Task: estimate the DFT (r2SCAN) result for monoclinic Pt-Pd compound Pt₂Pd₅ (C2/m, #12) (-1% isotropic strain within the (001) plane).
Answer: V/N 15.0 Å³/atom

Q: What does MACE-MPA-0 (machine-learned potential) give for trigonal ordered Cd₀.₅Mg₀.₅Se₀.₂₅Te₀.₇₅ (P3m1, #156)?
A: The V/N is 34.0 Å³/atom.

Task: estimate the PET-OMat-S (machine-learned potential) result for epsilon-In₂S₃ (uniaxial [0001] strain of +0.75%).
Answer: V/N 23.0 Å³/atom
In experiments on unstrained In2S3 (R-3c), the volume is 21.83 Å³/atom (diffraction).

Q: What does DFT (PBEsol) give for rhombohedral ordered BeZnS₀.₅Te₁.₅ (R3m, #160)?
A: The V/N is 22.8 Å³/atom.

Task: estimate the DFT (r2SCAN) result for tetragonal Ti-Ru-Fe compound Ti₃Ru₂Fe (P4/mmm, #123) (at 3 GPa).
Answer: V/N 13.7 Å³/atom

Task: estimate the PET-MAD-S 1.6+D3(BJ) (machine-learned potential) result for C8H10N2 (P21/c) (at 4 GPa).
Answer: V/N 7.3 Å³/atom
In experiments on C8H10N2 (P21/c) at ambient pressure, the volume is 9.35 Å³/atom (295 K, diffraction).

Q: What does DFT (PBEsol) give for tetragonal Pd₄YCaSi₂P₂ (P4mm, #99) (uniaxial [110] strain of +2%)?
A: The V/N is 16.5 Å³/atom.

Task: estimate the CHGNet 0.3.0+D3(BJ) (machine-learned potential) result for tetragonal CuLiPb₂S₂F₂ (P4̄m2, #115) (-1.2% isotropic strain within the (001) plane).
Answer: V/N 16.5 Å³/atom